First-principles data

Calculations on trigonal Zr3S2Se4 (#164) ((0001) plane strained biaxially by +1%) with r²SCAN+D3(BJ) yield a lowest zone-centre optic mode frequency (negative when imaginary) of 21.06 1/cm.

Calculations on trigonal LaPbSbO6 (#149) ((11-20) in-plane biaxial strain of +2%, no out-of-plane cell relaxation) with r2SCAN yield a mean nearest-neighbour (NN) spacing of 2.083 angstrom, a minimum distance from Pb to its nearest neighbors of 2.180 angstrom and a longest Pb–neighbour distance in the first coordination sphere of 2.198 angstrom.

With HISS, we obtain for hexagonal VNbC2 (#187) a theoretical band gap of 0.00 eV.

With B1WC, we obtain for rhombohedral LiAuH2 (#166) (uniaxial strain ∥ [0001]: +3%, transverse dimensions constant) a theoretical band gap of 1.13 eV.

With HISS, we obtain for monoclinic Rh3Cu6InSn2 (#12) (shear strain of +4.5% between the [010] and [100] directions) a DOS within ~0.4 eV of EF of 0.314 states/eV per atom, a strain-induced change in total energy of 4.914 meV per atom and a tangential stress of 2.430 GPa.

With SevenNet-l3i5+D3(BJ) (machine-learned potential), we obtain for rhombohedral As3SbSe2Te4 (#160) a lowest zone-centre optic mode frequency (negative when imaginary) of -56.25 1/cm.

Measurements on unstrained InP (F-43m) find a density of 4.81 g/cm³. Calculations on InP ((110) plane strained biaxially by +1%) with HSE06 yield a D_calc of 4.649 g/cc, a mean nearest-neighbour (NN) spacing of 2.562 angstrom, a minimum distance from P to its nearest neighbors of 2.562 angstrom, a longest P–neighbour distance in the first coordination sphere of 2.572 angstrom and an εzz (z normal to the (110) plane) of -0.648 %.

Calculations on tetragonal RbAgCdTe2 (#119) with PBEsol (remark: without LO-TO splitting) yield a highest-frequency Γ mode without LO–TO splitting of 144 1/cm.

With PET-OMat-S (machine-learned potential), we obtain for monoclinic KTlTeSe4 (#8) (remark: without LO-TO splitting) a highest-frequency Γ mode without LO–TO splitting of 238 1/cm.

With r2SCAN, we obtain for monoclinic LaSc2In2N5 (#12) an average volume per atom of 13.4 Å3/atom.

With SOGGA11, we obtain for orthorhombic Sn2SiGe2 (#44) a DOS within ~0.4 eV of EF of 0.187 states/eV per atom and an energy relative to the composition-weighted average of Sn2Si3 and Sn2Ge3 in their Imm2 forms of -0.570 meV per atom.

Experimentally, Ba2Cu2CoO2S2 (I4/mmm) at ambient pressure has an ordered moment of 4.45 μB (for Co, powder neutron diffraction). With r2SCAN, we obtain for tetragonal Ba2Cu2CoO2S2 (#139) (pressurized to 12 GPa) a DOS within ~0.2 eV of EF of 0.320 states/eV per atom, a spin polarization near the Fermi level of -80.40 % and a highest spin moment of any atom of 1.967 μB.

Calculations on BeZnHg4TeSe5 (Cm) with M06-HF yield a theoretical band gap of 5.68 eV.

Calculations on trigonal ZrVI6 (#162) with r²SCAN+D3(BJ) (remark: not the ground state; without LO-TO splitting) yield a highest-frequency Γ mode without LO–TO splitting of 214 1/cm.

Calculations on hexagonal H (#194) (pressurized to 1 GPa) with LDA yield a lowest zone-centre optic mode frequency (negative when imaginary) of -212.0 1/cm.

When TaS2 (P-3m1) is measured, the density is 7.16 g/cm³ (1s, x-ray) and a = 3.365 Å (1T). Calculations on 1T-TaS2 (#164) with r²SCAN+D3(BJ) yield a D_calc of 7.022 g/cc, a mean nearest-neighbour (NN) spacing of 2.464 angstrom, an a of 3.362 angstrom, a c of 5.920 angstrom and an average of the 3 shortest interatomic distances from the S site of 2.464 angstrom.

With PBEsol, we obtain for tetragonal VRu2Si (#123) a lowest zone-centre optic mode frequency (negative when imaginary) of 147.2 1/cm.

With LDA, we obtain for monoclinic InHgBi2Sb2 (#6) an average volume per atom of 28.6 Å3/atom.

Calculations on tetragonal SnMg3O4 (#115) with MACE-MPA-0 (machine-learned potential) yield an average volume per atom of 13.8 Å3/atom.

Calculations on monoclinic LiVF6 (#12) (uniaxial strain ∥ [001]: -1.2%) with PBEsol yield a relative permittivity εr (electronic contribution, averaged over directions) of 2.440 and a long-wavelength index of refraction (isotropic average) of 1.562.

Calculations on tetragonal AuAg2Sn (#123) with PET-OMat-S (machine-learned potential) yield a lowest zone-centre optic mode frequency (negative when imaginary) of 57.64 1/cm.

Calculations on tetragonal ZnAl2Te4 (#111) with LAK yield a theoretical band gap of 2.01 eV.

Calculations on tetragonal Sr5LaMg2Ag4 (#139) with LDA+U yield a DOS within ~0.4 eV of EF of 0.781 states/eV per atom.

In the lab, Ba2BiTaO6 (R-3) shows a band gap of 3.2 eV (film, 40 nm, optical absorption). Calculations on monoclinic Ba2BiTaO6 (#12) with GLLB-SC yield a theoretical band gap of 4.32 eV.

With PBEsol, we obtain for CoPt2Sn (P4/mmm) (remark: not the ground state) a magnetization M of 0.26 Bohr magnetons per atom.

With PET-MAD-S 1.6+D3(BJ) (machine-learned potential), we obtain for NaBa2CsCl6 (R3) a lowest zone-centre optic mode frequency (negative when imaginary) of 45.43 1/cm.

Calculations on Ca2RuZn6 (P-3m1) with PBEsol yield an average volume per atom of 17.5 Å3/atom.

As measured, Cu2ZnSnS4 (I-4) has a formation enthalpy of -468 kJ/mol (at 298 K, by reaction calorimetry from simple sulphides). Calculations on primitive-mixed CuAu Cu2ZnSnS4 with HSE06 yield a ΔHf of -0.59 eV per atom.

Calculations on MgZnSSe (R3m) (-2.4% biaxial strain in the (10-10) plane) with DSH yield a theoretical band gap of 3.70 eV.

Calculations on orthorhombic Al2B3As3Sb2 (#44) with MACE-MPA-0 (machine-learned potential) (remark: doubtful: it relaxed to a cell whose proportions differ from the given one's by over 8%; without LO-TO splitting) yield a highest-frequency Γ mode without LO–TO splitting of 449 1/cm.

With r2SCAN, we obtain for orthorhombic Y2O (#70) a theoretical band gap of 0.00 eV.

With PBEsol, we obtain for hexagonal TaZn5 (#189) an average volume per atom of 14.4 Å3/atom.